First-principles data

formula & space group & functional & remark & result & expt. \\
\hline
WLu2O6 & P2_12_12_1 & r2SCAN meta-GGA & - & ⟨V_Bader⟩(Lu) 11.8 Å³; ⟨V_Bader⟩(W) 8.6 Å³; ⟨V_Bader⟩(O) 13.3 Å³ & - \\
CoHfAs2 & P4/nmm & r2SCAN meta-GGA & - & DOS at the Fermi level 0.31 per eV per atom & - \\
Cs2CePmS4 & P2/m & r²SCAN+rVV10 & 4f levels left out & hull distance 3 meV/atom; density 4.56 g/cm³; net magnetic moment excluding Pm 4f moments 1 μB per formula unit & - \\
CrMgB4 & P6/mmm & r2SCAN meta-GGA & - & site-averaged Cr spin moment (incl. induced contributions) 2.25 Bohr magnetons & - \\
Mg2C & Fm-3m & r2SCAN meta-GGA & - & bulk-to-shear modulus ratio 1.11; compressional wave velocity 9.26 km/s; v_t 5.93 km/s; average sound velocity 6.51 km/s; θ_Debye 818 K; κ_min 2.1 W/m·K & - \\
Na2ThP2O8 & C2/c & r²SCAN shifted to the HSE06 gap & - & refractive index n at 17° from [100] (λ = 589 nm) 1.69; index of refraction at 589 nm for light polarized 38° from the c-axis 1.70; index of refraction along b at a wavelength of 589 nm 1.70 & - \\
La2Mn2C3 & C2/m & r²SCAN + spin-orbit coupling & - & magneto-crystalline anisotropy energy density K_MCA 0.52 MJ/m³; MCA energy 0.17 meV per magnetic atom & - \\
Ni7Ti & P-6m2 & r2SCAN meta-GGA & - & ε″ (interband, 0.5 eV) 99; ε″ (interband, 0.75 eV) 69; ε″ (interband, 1 eV) 52; ε″ (interband, 1.25 eV) 39; ε″ (interband, 1.5 eV) 32; ε″ (interband, 2 eV) 26 & - \\
FeCm2SbO7 & Imma & r²SCAN+U & - & m*_DOS (electrons) 1.7 m_e; conduction band effective density of states N_c at room temperature 5.7e+19 cm⁻³; gap to the next-higher conduction band in the same spin channel 0.28 eV; hole effective mass m_p* 2.5 m_e; valence band DOS mass 4.7 m_e; effective density of states for holes at room temperature 2.6e+20 cm⁻³ & - \\
C5H8O5 & C2 & r²SCAN+rVV10 & - & bulk-to-shear modulus ratio 2.64; compressional wave velocity 3.93 km/s; v_t 1.97 km/s; average sound velocity 2.21 km/s; θ_Debye 320 K; κ_min 1.0 W/m·K & - \\
Al4AuPd3Y2 & P-4m2 & r2SCAN meta-GGA & - & Re ε_r at 633 nm wavelength -11; imaginary part of the relative permittivity at 633 nm 8.9 & - \\
GeS & P212121 & HSE06 hybrid DFT & - & computed smallest direct band-gap energy E_g,dir 1.79 eV; computed E_g (with SOC) 1.73 eV & GeS (Pnma): smallest direct gap = 1.6 eV (single crystal, room-temperature absorption), band gap = 1.6 eV \\
WCs2O4 & Pnma & r2SCAN meta-GGA & - & computed bandgap 5.53 eV & - \\
AuBa4 & Pm-3m & r2SCAN meta-GGA & - & absorption cross section per unit volume of a small sphere in water from 400 to 700 nm 63 μm²/μm³; absorption cross section per unit volume of a small sphere in water from 700 to 1350 nm 7.7 μm²/μm³ & - \\
Pd6GaSn & P4/mmm & r2SCAN meta-GGA & - & Re ε_r at 633 nm wavelength -6.1; imaginary part of the relative permittivity at 633 nm 37 & - \\
AuCuSrGe2 & I-4m2 & r2SCAN meta-GGA & - & minimum Ge–Ge interatomic distance 2.53 Å; nearest-neighbour Au–Ge distance 2.57 Å; nearest-neighbour Cu–Ge distance 2.57 Å; nearest-neighbour Sr–Ge distance 3.34 Å & - \\
CoCaKCl5 & C2/c & r²SCAN+U+rVV10 & - & hole effective mass at 16 degrees from the direction perpendicular to the ab plane 8.1 m_e; hole effective mass at 16° from the a axis 10 m_e & - \\
Nb5B2P & I4/mcm & r2SCAN meta-GGA & - & absorption cross section per unit volume of a small sphere in water from 400 to 700 nm 12 μm²/μm³; absorption cross section per unit volume of a small sphere in water from 700 to 1350 nm 4.5 μm²/μm³ & - \\
Sn3In4 & R-3m & r2SCAN meta-GGA & - & R at λ = 450 nm 88 %; R at λ = 550 nm 87 %; R at λ = 633 nm 86 %; R at λ = 650 nm 86 % & - \\
InZnRh2 & Fm-3m & r2SCAN meta-GGA & metallic, and in good metals electrons carry most of the heat & bulk-to-shear modulus ratio 2.40; compressional wave velocity 5.14 km/s; v_t 2.66 km/s; average sound velocity 2.98 km/s; θ_Debye 360 K; κ_min 0.96 W/m·K & - \\
Rb3(AsF6)Cl2 & C2/m & r²SCAN shifted to the HSE06 gap & - & static index of refraction (electronic only) 1.44; ε_∞ 2.07; n at 589 nm 1.45; static electronic birefringence 0.010; double refraction for 589 nm light 0.012; Abbe number 61 & - \\
Li3NpHf2S6 & C2/m & r2SCAN meta-GGA & - & computed bandgap 0.00 eV & - \\
PmScS3 & Pnma & r2SCAN meta-GGA & - & hole effective mass along b 0.31 m_e; m_h* (∥ c) 1.4 m_e; m_h* along a 1.7 m_e & - \\
Ba4GdSbO8 & Cmmm & r2SCAN meta-GGA & - & m*_DOS (electrons) 0.57 m_e; conduction band effective density of states N_c at room temperature 1.1e+19 cm⁻³; gap to the next-higher conduction band in the same spin channel 0.67 eV; energy separation to the opposite-spin conduction band minimum 0.00 eV; hole effective mass m_p* 5.0 m_e; valence band DOS mass 3.4 m_e & - \\